First-principles data

Compound & Symmetry & System & Functional & Remark & Result & experiment \\
\hline
In3Ga2N5 & Cm & -0.75% uniaxial strain along [010] & DFT (PBEsol) & - & unit-cell edge length a 11.27 angstrom; lattice constant b 3.348 angstrom; c lattice constant 8.311 angstrom; volumetric mass density 6.726 g/cm³; ⟨d$_{NN}$⟩ 2.006 angstrom; shortest In–neighbor distance in the first coordination shell 2.131 angstrom & - \\
GeSc2SeTe3 & Imm2 & - & DFT (PBE) & - & unit-cell edge length a 5.810 angstrom; lattice constant b 5.888 angstrom; c lattice constant 11.50 angstrom; volumetric mass density 5.270 g/cm³; ⟨d$_{NN}$⟩ 2.780 angstrom; shortest Se–neighbor distance in the first coordination shell 2.578 angstrom & - \\
CuAu-I-type NiMn & - & pressure: 3 GPa & DFT (PBE) & doubtful: the run may have ended in a false, metastable or unconverged electronic or spin state & unit-cell edge length a 2.524 angstrom; c lattice constant 3.588 angstrom; volumetric mass density 8.255 g/cm³; ⟨d$_{NN}$⟩ 2.524 angstrom; shortest Mn–neighbor distance in the first coordination shell 2.524 angstrom; longest center-to-vertex distance in the Mn coordination polyhedron 2.531 angstrom & NiMn (L1_0, P4/mmm) at ambient pressure: a = 2.6, c = 3.55 Å (small primitive tetragonal cell) \\
Al$_{2}$TlKF$_{8}$ & No. 65 & - & DFT (PBEsol) & - & unit-cell edge length a 7.197 angstrom; lattice constant b 7.198 angstrom; c lattice constant 6.262 angstrom; volumetric mass density 4.601 g/cm³; ⟨d$_{NN}$⟩ 1.987 angstrom & - \\
ZnCd$_{3}$S$_{4}$ & No. 8 & uniaxial [100] strain of +1.2% & DFT (r2SCAN) & - & unit-cell edge length a 15.24 angstrom; lattice constant b 4.046 angstrom; c lattice constant 7.069 angstrom; volumetric mass density 4.598 g/cm³; ⟨d$_{NN}$⟩ 2.444 angstrom; shortest Cd–neighbor distance in the first coordination shell 2.510 angstrom & - \\
AgP$_{2}$ & No. 14 & +2% biaxial strain parallel to (001) & DFT (PBEsol) & - & unit-cell edge length a 6.263 angstrom; lattice constant b 5.121 angstrom; c lattice constant 7.665 angstrom; volumetric mass density 5.061 g/cm³; ⟨d$_{NN}$⟩ 2.293 angstrom; shortest Ag–neighbor distance in the first coordination shell 2.474 angstrom & AgP2 (P21/c): a = 6.217, b = 5.059, c = 7.806 Å (on the paper's own axes); unstrained AgP2 (P21/c): density = 5.01 g/cm³ \\
YBaAs & No. 139 & -1% biaxial strain parallel to (110) & DFT (PBE) & - & unit-cell edge length a 4.447 angstrom; c lattice constant 17.41 angstrom; volumetric mass density 5.812 g/cm³; ⟨d$_{NN}$⟩ 2.937 angstrom; shortest As–neighbor distance in the first coordination shell 2.844 angstrom; longest center-to-vertex distance in the As coordination polyhedron 3.450 angstrom & - \\
Al$_{2}$YLaO$_{6}$ & No. 155 & uniaxial [0001] strain of +1.2% & DFT (PBEsol) & - & unit-cell edge length a 5.309 angstrom; c lattice constant 13.03 angstrom; volumetric mass density 5.916 g/cm³; ⟨d$_{NN}$⟩ 1.989 angstrom; shortest La–neighbor distance in the first coordination shell 2.390 angstrom; longest center-to-vertex distance in the La coordination polyhedron 2.390 angstrom & - \\
NiCoLa$_{2}$ & No. 160 & pressure: 6 GPa & DFT (PBE) & - & unit-cell edge length a 3.959 angstrom; c lattice constant 19.76 angstrom; volumetric mass density 7.346 g/cm³; ⟨d$_{NN}$⟩ 2.611 angstrom; shortest Ni–neighbor distance in the first coordination shell 2.285 angstrom; longest center-to-vertex distance in the Ni coordination polyhedron 2.285 angstrom & - \\
Mg3FeSi2O8 & Pmc21 & -1% biaxial strain in the (001) plane & DFT (r2SCAN) & - & unit-cell edge length a 5.956 angstrom; lattice constant b 4.702 angstrom; c lattice constant 10.32 angstrom; volumetric mass density 3.595 g/cm³; ⟨d$_{NN}$⟩ 1.748 angstrom; shortest Mg–neighbor distance in the first coordination shell 2.036 angstrom & - \\
W$_{2}$TaN$_{3}$ & No. 164 & pressure: 9 GPa & DFT (r2SCAN) & - & unit-cell edge length a 3.104 angstrom; c lattice constant 7.312 angstrom; volumetric mass density 16.07 g/cm³; ⟨d$_{NN}$⟩ 2.151 angstrom; average of the 6 shortest interatomic distances from the W site 2.175 angstrom & - \\
Ge$_{2}$SbGaTe$_{5}$ & No. 156 & - & rev-vdW-DF2 & - & unit-cell edge length a 4.198 angstrom; c lattice constant 16.82 angstrom; volumetric mass density 6.306 g/cm³; ⟨d$_{NN}$⟩ 2.927 angstrom & - \\
AlAs₄GaIn₂ & No. 6 & uniaxial [100] strain of +1.5% & DFT (PBEsol) & - & unit-cell edge length a 7.273 angstrom; lattice constant b 4.121 angstrom; c lattice constant 20.39 angstrom; volumetric mass density 5.102 g/cm³; ⟨d$_{NN}$⟩ 2.504 angstrom; shortest Al–neighbor distance in the first coordination shell 2.460 angstrom & - \\
NbTaC$_{2}$ & No. 166 & uniaxial [0001] strain of +2.25% & DFT (PBEsol) & - & unit-cell edge length a 3.124 angstrom; c lattice constant 15.76 angstrom; volumetric mass density 11.14 g/cm³; ⟨d$_{NN}$⟩ 2.225 angstrom; shortest Nb–neighbor distance in the first coordination shell 2.242 angstrom; longest center-to-vertex distance in the Nb coordination polyhedron 2.242 angstrom & - \\
wurtzite InN & - & +0.8% biaxial strain parallel to (0001) & DFT-LDA & - & unit-cell edge length a 3.526 angstrom; c lattice constant 5.618 angstrom; volumetric mass density 7.071 g/cm³; ⟨d$_{NN}$⟩ 2.141 angstrom; shortest N–neighbor distance in the first coordination shell 2.141 angstrom; longest center-to-vertex distance in the N coordination polyhedron 2.146 angstrom & unstrained InN (P63mc): density = 6.81 g/cm³ (298 K); unstrained InN (wurtzite, P63mc): a = 3.545, c = 5.703 Å \\
InCo$_{2}$Tm$_{6}$ & No. 71 & - & DFT (PBE) & - & unit-cell edge length a 9.299 angstrom; lattice constant b 9.453 angstrom; c lattice constant 9.859 angstrom & - \\